Simulation summary

PBE+D3(BJ) run on (10-10)-oriented wurtzite zinc(II) oxide surface (space group P63mc), 5.6 Å thick film finished: theoretical lowest direct band-gap energy E_dir = 1.340 eV; vs observed: bulk ZnO (P63mc): band gap 3.25 eV (direct)
HSE06@PBE run on WMoSe4 (space group Pmma), sheet, 1 layer finished: theoretical lowest direct band-gap energy E_dir = 2.061 eV; vs observed: bulk WMoSe4 (alloy, P63/mmc): smallest direct gap 1.56 eV (optical absorption at room temperature)